| Formula | Space group | System | measured | Functional | V/N [A^3/atom] |
|---|---|---|---|---|---|
| Cu₂ZnGeSe₄ | I4̄ | - | Cu2ZnGeSe4 (I-42m): volume 21.73 Å³/atom (diffraction) | PBEsol | 21.4 |
| NaIn2BiI6 | R3 | - | - | HSE06 | 44.9 |
| SrMgZnGa₂ | I4̄m2 | pressure: 3 GPa | - | PBEsol | 20.3 |
| Cu₁₀InSn | C2/m | - | - | PET-MAD-S 1.6 (machine-learned potential) | 13.1 |